First-principles data

We ran HSE06 on Rb2Sn2SbBi (space group Cm) and found that its cell volume per atom is 40.1 Å^3/atom.
We ran LDA on MgHgZn2Te4 (space group R3m) and found that its enthalpy of formation is -0.43 eV atom⁻¹.
When RbNaPtC2 (space group P3m1) is calculated with TM (remark: doubtful), the directionally averaged hole effective mass (harmonic mean) is 0.516 m₀.
When MnFeInGa (space group Pmmm, no. 47) ((010) plane strained biaxially by -1%) is calculated with PBEsol, the electronic density of states near the Fermi level (within about 0.2 eV) is 0.723 states/eV per atom, the Fermi velocity averaged over the Fermi surface is 3.409 10⁵ m/s, the degree of spin polarisation around E_F is -49.59 %, the largest local spin magnetic moment μ_spin is 2.790 Bohr magnetons, the strain energy is 1.936 meV atom⁻¹ and the average in-plane stress (σ_xx + σ_yy)/2 (tensile > 0) is -2.404 GPa.
When WV3C4 (space group P-6m2) is calculated with PBEsol, the enthalpy of formation is -0.16 eV atom⁻¹.
We ran PET-MAD-S 1.6 (machine-learned potential) on Zr2TiAg (space group P42/mmc) and found that its elastic tensor component C44 is 31.62 GPa, its Voigt-Reuss-Hill Poisson ratio ν_VRH is 0.327, its isotropic aggregate V_P is 4.667 km/s, its v_t (polycrystal) is 2.365 km/s and its Debye temperature (elastic) is 292.1 K.
When Rb3Na2I5 (space group Immm) is calculated with PET-OMat-S (machine-learned potential), the Debye temperature (elastic) is 109.2 K.
We ran HSE06 on CaCu2Sn (space group P4/mmm, no. 123) and found that its elastic tensor component C13 is 38.28 GPa, its elastic tensor component C33 is 89.29 GPa, its elastic tensor component C44 is 24.99 GPa, its Voigt-Reuss-Hill Poisson ratio ν_VRH is 0.285, its isotropic aggregate V_P is 3.998 km/s and its v_t (polycrystal) is 2.192 km/s.
We ran rev-vdW-DF2 on SrLi2GeS2Se2 (space group C2) (+1% biaxial strain in the (001) plane) and found that its cell volume per atom is 23.0 Å^3/atom.
When cobalt distannide (space group I4/mcm, no. 140) (+1.5% uniaxial deformation along [110]) is calculated with r2SCAN, the lowest Γ-point phonon frequency excluding acoustic modes (imaginary reported as negative) is 97.74 1/cm.
We ran SCAN+rVV10 on AuInSn (space group P63mc, no. 186) and found that its calculated band gap is 0.00 eV.
We ran PBEsol on K2HgCl4 (space group C2/m, no. 12) and found that its cell volume per atom is 28.5 Å^3/atom. As measured, K2HgCl4 (Pnma) has a volume of 30.60 Å³/atom (diffraction).
When RbSiH2 (space group C2, no. 5) ((100) plane strained biaxially by -1%) is calculated with PBEsol, the lowest Γ-point phonon frequency excluding acoustic modes (imaginary reported as negative) is 57.46 1/cm, the average electronic part of the relative permittivity is 3.592 and the n_∞ (orientational average) is 1.895.
When SnSi3 (space group R3m, no. 160) ((0001) plane strained biaxially by -1.6%) is calculated with HSE06, the calculated direct band gap is 1.161 eV.
When Rb2PbCd2Se4 (space group C2/m, no. 12) is calculated with HSE06 (remark: without LO-TO splitting), the ω_max(Γ) is 199 1/cm.
We ran LDA on Al6As5N (space group P31m, no. 157) and found that its enthalpy of formation is -0.58 eV atom⁻¹.